DFT results

## monazite-type strontium selenate
PBE0 results
calculated bandgap: 6.83 eV

## Ni2Mo3O8 (space group No. 186)
HSE06+D3 results
remark: D3 may have made this false
calculated bandgap: 2.84 eV
lab value: band gap = 1.7 eV (polar hexagonal A2Mo3O8 (kamiokite type), single crystal, optical transmittance)